Computed values

| Formula | Space group | observed | Theory | Remark | Result |
|---|---|---|---|---|---|
| Eu(PF₆)Cl | R3m | - | r²SCAN+rVV10 | - | atomic volume 15.3 A^3/atom |
| CsVMo₂O₈ (cesium vanadium molybdenum oxide) | P3̄m1 | volume = 18.45 Å³/atom (diffraction) | PBE | - | atomic volume 19.9 A^3/atom |
| FePdF₅ (iron palladium fluoride) | P1̄ | - | r²SCAN | - | atomic volume 12.8 A^3/atom |
| La₃Cd₂I (lanthanum cadmium iodide) | P4/mmm | - | PBE | - | maximum atomic magnetic moment μ_max 0.05 μ_B; saturation magnetisation μ_0M_s 0.01 T; spin polarization ratio at the Fermi energy (absolute value) 2 %; energy by which FM order is favored over the best competing order 1 meV per magnetic atom |
| Dy4Ir7Sn6 | Im-3m | - | r²SCAN | - | atomic volume 19.5 A^3/atom |
| Cs₂PdCl₄ (cesium palladium chloride) | P4/mmm | - | HSE06 | - | magnetization M 0.00 μ_B/atom |
| Ba₆Mn₂PdTe₃O₁₈ | Immm | - | r²SCAN+U | - | ΔE_f -2.27 eV atom⁻¹ |
| Ba₂NiUO₆ (barium nickel uranium oxide) | Fm3̄m | - | r²SCAN | - | atomic volume 14.5 A^3/atom |
| Tm-Ni-Be compound Tm₂Ni₉Be₈ | R3̄m | - | PBE | 4f moments left out | magnetization M 0.00 μ_B/atom |
| Cu₇Mn₂O₈ (copper manganese oxide) | C2/m | - | the learned potential PET-OMATPES, at its own relaxed structure and not DFT's | - | MLFF-relaxed volume 12.34 A^3/atom; formation energy of the structure optimised solely with a machine-learnt potential -1.055 eV atom⁻¹; ML-predicted energy above hull at the ML-relaxed geometry 24 meV per atom |
| KClO4 | P-4 | - | PBE | - | magnetization M 0.00 μ_B/atom |
| CsRbMn₂H₆ (cesium rubidium manganese hydride) | Fm3̄m | - | r²SCAN+rVV10 | - | atomic volume 13.9 A^3/atom |